First-principles data

LDA predicts that B2 CoGa (space group Pm-3m) (at 6 GPa) has a cell volume per atom of 11.0 Å^3/atom. When CoGa (Pm-3m) at ambient pressure is measured, the volume is 11.92 Å³/atom (diffraction). HISS+SOC predicts that CdZn3Se3Te (space group Pmm2) (+2.4% uniaxial strain along [010]) has a cell volume per atom of 25.7 Å^3/atom. HSE06 predicts that Al2AgAsSe2 (space group I-4m2) has a conduction-band effective mass of 0.19 m_e. RS-DDH gives CdBaF4 (space group Cmcm) a computed minimum direct band gap of 8.236 eV.